First-principles data

According to DFT (PBEsol), a neutral vacant nitrogen site (Va_{N}) (next to 1 Ge) in Zr3Ge3N8 (space group R3, #146) (28-atom cell) (remark: doubtful: the moment doesn't fit the electron count, so bands are partly filled on this k-mesh) has a total spin magnetic moment of the cell of 0.746 μ_B and a largest atomic spin magnetic moment of 0.158 μ_B.

When TiFe (Pm-3m) is measured, the formation enthalpy is -45 kJ/mol (at 298 K, by solution calorimetry). According to DFT (PBE), TiFe (space group Pm-3m, #221) (remark: doubtful: it includes the strain energy of another functional's geometry) has a formation enthalpy of -0.42 eV/atom.